Simulation summary

Mg2Fe2O5 [P-3m1, no. 164] by hybrid DFT (HSE06) -> calculated band gap 3.10 eV
zinc blende MgSe by DFT (r2SCAN) -> formation energy -1.47 eV/atom; vs experimental value: MgSe (Fm-3m): formation enthalpy -293 kJ/mol (powder, tabulated experimental enthalpy)